| Compound | Symmetry | Case | Method | Remark | Result | experiment |
|---|---|---|---|---|---|---|
| hydroxylated (101) surface of α-cristobalite SiO$_2$, 4.9 OH nm⁻², all single silanols | - | reaction O-Mo(NMe2)3* + H2O → O-Mo(NMe2)2(OH)* + HNMe2 (co-reactant's ligand exchange; following O-H* + Mo(NMe2)4 → O-Mo(NMe2)3* + HNMe2; the grafted Mo is bonded to one O of the surface), A = 1.63 nm² per surface cell | rev-vdW-DF2//r2SCAN+rVV10 | r2SCAN+rVV10 missed its lab check on barriers; a lower path may exist | transition-state energy relative to the adsorbed state 0.31 eV; relative energy of the transition state (zero = separated reactants) -0.30 eV | - |
| hexagonal GaN | #186 | (10$\bar{1}$0) inversion domain boundary with the IDB* structure, ε$_{xx}$ = ε$_{yy}$ = −2% with x and y in the plane, one per 31 Å in a periodic cell | HSE06 on r2SCAN geometries | not checked against measurements | computed E$_g$ without the fault 3.367 eV | - |
| amorphous In-Ga-Zn oxide (In:Ga:Zn = 1:2:1) | - | In atom (neighbours O at 2.06, 2.10, 2.12, 2.16, 2.40 and 2.64 Å; nearest metal Ga at 3.18 Å; 4.85 Å from the defect) at an O vacancy (charge +1; the missing O was bonded to 1 In, 1 Ga and 1 Zn; nearest metals Ga at 1.9 Å, Zn at 2.0 Å, In at 2.9 Å, Ga at 3.1 Å and Ga at 3.2 Å) | DFT-r2SCAN | not checked against measurements; a learned potential made the glass; this method's Ga and In couplings were 30 to 70% too small in two measured radicals; the isotropic part lacks core polarization; this form is never the stable one in HSE06 | ¹¹⁵In isotropic hyperfine coupling constant 73.5 MHz; ¹¹⁵In hyperfine interaction along the principal axis of weakest coupling 71.2 MHz; second-strongest principal hyperfine coupling to the indium-115 nucleus 71.9 MHz; principal hyperfine parameter A$_{ii}$ of ¹¹⁵In (largest in magnitude) 77.4 MHz | - |
| a Si vacancy near the interface of pseudomorphic Si0.75Ge0.25 on Si(001) | - | 7.5 Å into the Si from interface 1, at a site bonded to 4 Si | DFT-HSE06 | one site in one model; shallow levels aren't counted | charge state with minimum formation energy at the Si$_{0.75}$Ge$_{0.25}$ VBM 0.00 e; q (E$_F$ at Si$_{0.75}$Ge$_{0.25}$ CBM) -2 e | - |
| monoclinic HfO2(010) between Pt(111) electrodes | - | Pt atom (bonded to 9 Pt at 2.72 to 2.94 Å; in the electrode's outer plane) in a stack | PBEsol ΔSCF on r2SCAN geometries | atoms' shifts narrowly missed their lab check; one small model of the interface | Pt 4f binding energy shift relative to the average peak position in the electrode interior -0.49 eV; initial-state Pt 4f binding-energy shift with respect to the average line position in the electrode interior -0.64 eV; final-state contribution to the Pt 4f core-level shift relative to the mean line inside the electrode 0.15 eV | - |
| fluorine interstitial defect in amorphous In-Ga-Zn oxide of metal composition In:Ga:Zn = 1:3:6 | - | charge -1, as a fluoride ion, with F bonded to Zn at 1.97 Å, Zn at 2.23 Å, In at 2.27 Å | DFT-r2SCAN | a learned potential made the glass | highest local vibrational mode frequency of the defect (harmonic, frozen host) 422 cm⁻¹; Bader charge of that F -0.79 e | - |
| zinc-blende SiGe | - | O at an interstitial site next to F at an interstitial site, an ordered alloy, charge +1, atom: F with 1 Si at 1.67 Å and 1 Ge at 2.11 Å, part of the defect | HSE06 ΔSCF on r2SCAN geometries | such values missed their lab check, which had only other elements; one k-point can split like atoms by about 0.3 eV | F 1s core-level binding energy shift relative to interstitial F in charge state -1 3.27 eV | - |
| amorphous Ga-Zn-O with Ga:Zn = 2:1 | - | O atom (bonded to 3 Ga and 1 Zn at 1.82 to 2.25 Å), pristine structure from quench run 2 | r2SCAN with semicore states | such values missed their lab check; a learned potential made the glass | ¹⁷O quadrupole coupling constant (C_Q) -3.52 MHz | - |
| an O vacancy in amorphous Ga-Zn oxide (Ga:Zn = 1:2) | - | mean over 3 sites with 4 Zn around the O site | DFT-HSE06 | a learned potential made the glass; not checked against measurements | minimum one-hop energy barrier for vacancy migration, charge +2 0.73 eV | - |
| Y-substituted polar orthorhombic ZrO$_2$ with Y on 6.25% of cation sites and 1.56% of the O sites vacant to compensate it | - | (111) layer under equibiaxial strain of -3%, one Zr$_{30}$Y$_2$O$_{63}$ special quasi-random cell, domain-wall-free switching through Pbcm with oxygen displaced across the cation layers | r2SCAN+rVV10 | - | saddle-point volume per cation site 32.48 Å³; computed VBM–CBM gap (at the transition state) 3.43 eV | - |
| bare amorphous InGaZnO4 | - | surface O atom (bonded to Ga, and to Si of the adsorbate; 0.3 Å above the adsorbate-free surface's top heavy atom) beside reacted SiH(NMe2)3 (split into C6H18N3Si (on O and Zn) and H (on Ga)), coverage 0.86 per nm² | r2SCAN on r2SCAN+rVV10 geometries | one small patch, and a learned potential made the glass; other products may be lower | O Bader charge (ground state) -1.50 e; Bader charge on O in the core-hole state, including the charge of the hole -0.85 e | - |
| reversible dissociation of HNO$_3$(aq) to NO$_3$⁻(aq) and H⁺(aq) | - | ligand, in any protonation state: nitrate | r2SCAN-D4/SMD//B3LYP-D4 with no outer waters and a literature proton hydration energy | the same calculation in ωB97M-V/SMD missed its lab check; the method's mean absolute error on like measurements is 3.4 log units | pKa value at 25 °C -3.4 | - |
| Ni–CH$_3$CH(CH$_3$)NCHCHNC(CH$_3$)CH$_3$ bond cleavage, Ni(CH$_3$CH(CH$_3$)NCHCHNC(CH$_3$)CH$_3$)* → Ni* + CH$_3$CH(CH$_3$)NCHCHNC(CH$_3$)CH$_3$*, on Ni/Si-terminated NiSi (111) | - | - | harmonic transition-state theory on RPBE//rev-vdW-DF2 | the surface itself rearranges; the saddle has no imaginary mode on a rigid slab; the barrier may be far too high, as the path may not begin at the reactant's lowest pose | log₁₀(k_−1/s⁻¹), reverse step, per site with θ = 1 for each reacting adsorbate, T = 300 °C 5.1 | - |
| Ru(cyclo[C(C(CH3)2)CHCHC(CH3)CHCH])(chd) adsorbed on Ru(10-11) | - | chd: 1,3-cyclohexadiene | rev-vdW-DF2 | - | nearest-neighbor distance from adsorbate Ru to surface Ru 2.40 Å; closest C(ads)–Ru(surf) contact 2.15 Å; closest H(ads)–Ru(surf) contact 1.96 Å; d$_{max}$(C-C) within the adsorbate 1.54 Å; carbon–hydrogen bond length in the adsorbate 1.15 Å; length of the longest Ru-C bond within the adsorbed species 2.25 Å | - |
| a-HfO$_2$ with an OH site density of 6.7 sites/nm² | - | reaction HfCl4 → HfCl3* + Cl* at a full inhibitor layer of ethanol (bound by EtOH + OH* → C2H5O* + H2O; 5.9 per nm²), less one molecule per cell,, in-plane cell area 1.19 nm², pressure of the gas 10 Pa | transition-state theory on optB88-vdW//r2SCAN+rVV10 | not checked against measurements; one patch of a glass that a learned potential made; the product can fall back, so it assumes a further step that takes 1 s; the top may be a constrained point on the way into the layer; with estimated vibrations | log10 of the net rate per site in s⁻¹ at 150 °C, ignoring competing reactions -5.8; log10 of the net rate per site in s⁻¹ at 250 °C, ignoring competing reactions -7.3; log10 of the net rate per site in s⁻¹ at 350 °C, ignoring competing reactions -8.2 | - |
| NbSi2 | P6222 | randomly placed Nb atoms on Si sites, 5.8 per 100 lattice sites, or 9% of the Si sites | DFT-PBEsol | - | ρ 5.97 g/cm3; volume change relative to the perfect crystal with the same number of lattice sites (uncertainty at least 0.5 percentage points) 3.0 % | - |
| the reaction AlH(acac)* → AlH* + acac* on Al/Ir-terminated IrAl(110) | - | acac: acetylacetonate | harmonic transition-state theory on optB88-vdW//rev-vdW-DF2 | the same calculation in rev-vdW-DF2 missed its lab check on barriers; the saddle has no imaginary mode on a rigid slab; the surface itself rearranges; the barrier may be far too high, as the path may not begin at the reactant's lowest pose | log₁₀(k_−1/s⁻¹), reverse step, per site with θ = 1 for each reacting adsorbate, T = 300 °C 9.3 | - |
| OH(a) → H(a) + O(a) on the (110) face of molybdenum precovered with oxygen at 10.7 atoms/nm² | - | in-plane cell area 1.12 nm² | optB88-vdW//rev-vdW-DF2 | the same calculation in rev-vdW-DF2 missed its lab check on clean surfaces' barriers; the layer rearranges into a lower form than its reference; the layer has a lower arrangement that the search missed | E$_a$,rev (from separately adsorbed products) 1.75 eV | - |
| Be + I system (two neutral atoms in free space) | - | lowest-energy state found, with respect to the isolated atoms | scalar-relativistic Hartree-Fock | not checked against measurements; the basis may hold a barely bound electron too tightly | interaction energy ΔE$_{int}$ at 0.3 Å 1744.5 eV | - |
| anatase-phase TiO$_2$ in which 1 Be and 2 Sb replace Ti atoms in a cell of 8 formula units | - | minimum-energy configuration among those examined, symmetry P1, at zero applied stress | r2SCAN+rVV10 | not checked against measurements | average bond length d$_{av}$ of Ti 1.938 Å; shortest Ti bond length 1.777 Å; ECN of Ti 5.6; maximum Ti displacement from the ideal position 0.19 Å; average bond length d$_{av}$ of Sb 1.970 Å; shortest Sb bond length 1.912 Å | - |
| reaction Ti(N(CH3)2)3(NH3)(Cp)* → Ti(N(CH3)2)3(Cp)* + NH3* on N/Ti-terminated TiN(100) | - | - | r2SCAN+rVV10//rev-vdW-DF2 | the same calculation in rev-vdW-DF2 missed its lab check; only an estimate, as no saddle converged; the top lies below the separated reactants or products | reaction barrier measured from the adsorbed reactant 0.26 eV | - |
| ligand redistribution MoF$_6$(g) + BCl$_3$(g) → MoClF$_5$(g) + BCl$_2$F(g) | - | - | ωB97M-V//ωB97X-D3(BJ) | not checked against measurements | enthalpy of reaction at 298 K -27.0 kJ/mol; molar Gibbs energy change on reaction at 100 °C and a pressure of 1 bar -35.5 kJ/mol; molar Gibbs energy change on reaction at 200 °C and a pressure of 1 bar -37.7 kJ/mol; molar Gibbs energy change on reaction at 300 °C and a pressure of 1 bar -39.9 kJ/mol; molar Gibbs energy change on reaction at 400 °C and a pressure of 1 bar -42.0 kJ/mol | - |
| 2×1 reconstruction of the clean Ge(001) surface | - | reaction AsH2C(CH3)3(g) → AsHC(CH3)3* + H* (dissociative adsorption) at neighbouring atoms of two dimers in one row (bare Ge and bare Ge), A = 2.56 nm² per surface cell | r2SCAN+rVV10 | - | d(As-Ge) of the new bond, product 2.44 Å; d(H-Ge) of the new bond, product 1.54 Å | - |
| Ir(111), with a quarter layer of O in fcc hollows (2×2) | - | surface Ir atom (bonded to H, O and 9 Ir; 1.2 Å below the adsorbate-free surface's top heavy atom; one of 2 alike) beside reacted H2 (split into 2 × H (on Ir)), coverage 0.98 per nm² | r2SCAN+rVV10 | other products may be lower | Ir–H bond length 1.92 Å; Ir–O bond length 2.04 Å; smallest bond length d(Ir–Ir) 2.62 Å; longest Ir–Ir bond length 2.84 Å | - |
| hydrogen-terminated Si(110) surface | - | band of the Si-H stretch of SiH bonded to three Si (2 modes per cell) at the reacting site before the step H* + H* → H2(g) (at two bonded surface atoms (Si-H and Si-H)), in-plane cell area of 1.3 nm² | rev-vdW-DF2 | - | intensity-weighted ⟨ν̃_harm⟩ 2070 cm⁻¹ | - |
| orthorhombic IrSi(011) | #62 | outer planes as cut: Si2/Si2/Ir2/Ir2 at depths of 0.0/1.1/1.9/2.1 Å, axes: 5.6 × 3.3 × 6.3 Å | optB88-vdW//rev-vdW-DF2 | not checked against measurements | work function Φ 4.76 eV | IrSi (Pnma): work function = 5.08 eV (photoemission in UHV) |
| O$_3$ on clean In$_{0.5}$Ga$_{0.5}$As(110) | - | coverage 0.69 per nm², reacted: split into O2 (on As and Ga) and O (on As and Ga), 1 O-O bond opened | r2SCAN+rVV10 | this method missed its lab check; the alloy is an ordered stand-in; other products may be lower | E$_{ads}$ for reactive adsorption from the gas phase (negative if exothermic) -4.82 eV | - |
| beta-Ga2O3 | C2/m | Cr on Ga's site, charge +1, spin 1, on the Ga site with 6 O at a mean 2.00 Å, about Cs symmetry, nucleus: O with 2 Ga at 1.86 to 2.01 Å and 1 Cr at 1.88 Å, 1.88 Å from the atom with the most spin, mean of 2 alike | DFT-HSE06 | - | ¹⁷O principal hyperfine coupling constant (smallest in magnitude) 1.28 MHz; oxygen-17 hyperfine interaction tensor eigenvalue with the middle absolute value -1.60 MHz; principal component of A(¹⁷O) with the largest absolute value 6.84 MHz; core-polarisation term of the isotropic ¹⁷O HFCC -0.50 MHz | - |
| gaseous RhCp(C2Me2) | - | name: (2-butyne)(cyclopentadienyl)rhodium | ωB97M-V without VV10//ωB97X-D3(BJ) | - | dipole moment 0.19 D | - |
| inward diffusion of O at the Al-terminated γ-TiAl(110) surface | - | indices of the four-atom cell, 1.5 O atoms/nm², from its most stable site on the surface to that up to 2.15 Å deep | r2SCAN+rVV10 on rescaled rev-vdW-DF2 geometries | not checked against measurements; the slab may have a lower magnetic state | overall energy barrier without zero-point correction 1.81 eV | - |
| monoclinic (P21/c) ZrO$_2$ with La on 6.25% and Ge on 3.12% of cation sites and compensating vacancies on 1.56% of O sites | - | zero external stress, random alloy modelled by one Zr$_{29}$La$_2$GeO$_{63}$ SQS | r2SCAN+rVV10 | not checked against measurements | average ion-clamped dielectric constant ε$_∞$ 4.80 | - |
| H-decorated Si dangling-bond defect (two Si-Si back bonds, one Si-O back bond) close to the Si(001)-HfO$_2$ interface | - | 0.6 Å deep in Si, interface 2, bottom Si(001)/HfO$_2$ interface | DFT-r2SCAN | one site in one model; this method missed its lab check | Si-H bond length, charge state 0 1.490 Å; harmonic Si-H stretch frequency at charge 0 2161 cm⁻¹; Si-H stretch wavenumber with anharmonic correction, charge 0 2088 cm⁻¹; harmonic Si–D stretching frequency, charge state 0 1555 cm⁻¹; ν$_{anh}$(Si-D), charge 0 1517 cm⁻¹ | - |